{"compound": "LiBeB5As", "space_group": "C2/m", "method": "r2SCAN+rVV10", "incompressibility [GPa]": 144}
{"compound": "BaMgSi", "space_group": "P4/nmm", "method": "r2SCAN", "mean atomic volume [Å^3/atom]": 28.4, "lab value": "volume 27.88 Å³/atom (diffraction)"}